Simulation summary

When CeLaH4 in R-3m is calculated with LAK (remark: doubtful: it includes the strain energy of another functional's geometry), the formation energy is -0.71 eV per atom.
We ran r2SCAN on the (110) surface plane of Ta2Nb3CN4 in I4/mmm (8.8 Å film) (remark: doubtful: it includes the strain energy of another functional's geometry) and found that its surface formation energy is 1.28 J m-2.
We ran r2SCAN on the (001) surface plane of PtPdTe4 in P2_1/c (9.9 Å film) (remark: doubtful: it includes the strain energy of another functional's geometry) and found that its surface formation energy is 0.26 J m-2.
We ran LDA on Si2GeN4 in P2_1/m and found that its atomic volume is 10.9 Å³ per atom.
We ran r2SCAN on LaBiScAlO6 in R3 (remark: doubtful: it includes the strain energy of another functional's geometry) and found that its formation energy is -3.09 eV per atom.
When Hg2Zn3S5 in R3m is calculated with PBEsol, the formation energy is -0.54 eV per atom.
When a nanosheet of boron arsenide in P6_3/mmc (1 layer) is calculated with HSE06, the electron affinity is 4.02 eV.
When In2Ga2PSbAs2 in C2 is calculated with PBE, the average distance from As to its 4 nearest neighbors is 2.600 Å and the average distance from Sb to its 4 nearest neighbors is 2.743 Å.
When I substituting for S (site 1 of 2) in a sheet of Sn3S5Se (5% I) is calculated with LDA, the work function φ is 5.41 eV.
When the (0001) surface plane of β-tin nitride (3.5 Å film) is calculated with PBE, the ionization energy is 6.06 eV. Experimentally, Sn3N4 (Fd-3m) has an ionisation energy of 5.9 eV (film).
When the (100) surface plane of Li4Mg in C2/m (20.5 Å film) is calculated with r2SCAN (remark: doubtful: it includes the strain energy of another functional's geometry), the surface formation energy is 0.58 J m-2.
When a sheet of Cr2SbBr2I in Pmm2 (2 layers) is calculated with HSE03, the calculated energy band gap is 0.00 eV.
We ran LDA on Li2MgSi in P-43m and found that its calculated E_LUMO − E_HOMO is 0.125 eV.
We ran PBE+D3(BJ) on a nanosheet of Bi2ScSbSe2Te4 in Pm (2 layers) and found that its cleaving energy is 0.41 J m-2.
We ran PBEsol on HfZrTi2O8 in Cm and found that its calculated energy band gap is 2.70 eV.
When the (100) surface plane of Fe4Co in C2/m (5.7 Å film) is calculated with PBEsol, the calculated energy band gap is 0.00 eV.